First-principles data

Q: What does HSE06@PBE give for BaSe [Fm-3m] (on the lattice of PbSe)?
A: The calculated band gap Eg is 2.28 eV.
When unstrained BaSe (NaCl type, Fm-3m) is measured, the band gap is 3.42 eV (single crystal, 2 K, indirect, X conduction band to Gamma valence band).

Task: estimate the r2SCAN0 result for BaO6SrZr2 [#160].
Answer: calculated band gap Eg 6.03 eV

Task: estimate the PBE+D3(BJ) result for HfS2Se2Sn [#164] (on the lattice of SnPtS2Se2).
Answer: calculated band gap Eg 0.00 eV

Task: estimate the HSE06@PBE result for Ge3ZrO8 [I-42m].
Answer: calculated band gap Eg 3.54 eV

Task: estimate the r2SCAN+D3(BJ) result for Ga3InSSe3 [#156] (+1% biaxial strain in the (0001) plane).
Answer: calculated band gap Eg 0.91 eV

Task: estimate the r²SCAN result for a 2D sheet of Hf3S5Te (+6% biaxial strain in its plane).
Answer: calculated band gap Eg 1.84 eV

Task: estimate the GGA-PBE result for GaAlO3 [R-3].
Answer: calculated band gap Eg 4.15 eV
Measurements on GaAlO3 (alloy, R-3c) find a band gap of 6.45 eV (film, XPS energy-loss onset).

Task: estimate the WC result for Si8Ti2VZr [#25].
Answer: calculated band gap Eg 0.00 eV

Task: estimate the r2SCAN+rVV10 result for MoSeTe [#187].
Answer: calculated band gap Eg 0.68 eV

Task: estimate the LDA result for Ge5Si5Sn2 [#156].
Answer: calculated band gap Eg 0.00 eV

Task: estimate the vdW-DF-cx result for N8Si3Zr3 [#166].
Answer: calculated band gap Eg 0.99 eV

Q: What does GGA-PBEsol give for As5P3Zr4 [#6]?
A: The calculated band gap Eg is 0.00 eV.

Task: estimate the LDA result for c-hafnium oxide.
Answer: calculated band gap Eg 3.59 eV
In the lab, HfO2 (phase not stated) shows a band gap of 5.5 eV.

Task: estimate the GGA-PBE result for CoPd [C2/m] (-1% biaxial strain in the (100) plane).
Answer: calculated band gap Eg 0.00 eV
As measured, unstrained Pd0.5Co0.5 (alloy) has a band gap of 0 eV (metallic, no gap).

Q: What does LDA give for Sn2GeSiO8 [Pm] (-1.5% biaxial strain in the (001) plane)?
A: The calculated band gap Eg is 1.65 eV.

Task: estimate the HSE03 result for cubic perovskite barium titanate (-3.6% uniaxial strain along [110], other dimensions held).
Answer: calculated band gap Eg 2.89 eV
As measured, unstrained BaTiO3 (Pm-3m) has a band gap of 3.41 eV (thermal gap from high-temperature equilibrium conductivity (above 600 C), conductivity minimum vs PO2).

Task: estimate the GFN1-xTB (tight binding) result for C2Ge3Si4Sn [#8] (-2% uniaxial strain along [001]) (remark: doubtful: so small a gap may close between the k-points).
Answer: calculated band gap Eg 0.03 eV

Task: estimate the GGA-PBE result for AlAs2Li3Mo2O14 [#2] (-1.2% uniaxial strain along [001]).
Answer: calculated band gap Eg 2.82 eV

Q: What does PBE+D3(BJ) give for aluminum sulfide [#9]?
A: The calculated band gap Eg is 2.94 eV.
When Al2S3 (α, P61) is measured, the band gap is 4.1 eV (300 K).

Task: estimate the HSE06@PBE result for WSeTe [P-6m2].
Answer: calculated band gap Eg 1.14 eV

Q: What does revPBE give for SnSi3O8 [Fmm2]?
A: The calculated band gap Eg is 3.65 eV.

Task: estimate the r²SCAN result for a 2D sheet of cobalt chloride (+0.75% uniaxial strain along a shortest lattice vector).
Answer: calculated band gap Eg 1.55 eV

Q: What does GGA-PBEsol give for a sheet of AlIn4GaTe6?
A: The calculated band gap Eg is 1.34 eV.

Q: What does HSE06@PBE give for palladium thiophosphate [#164]?
A: The calculated band gap Eg is 2.54 eV.
Experiment gives Pd3P2S8 (P-3m1) an optical gap of 2.2 eV (trigonal, approximate).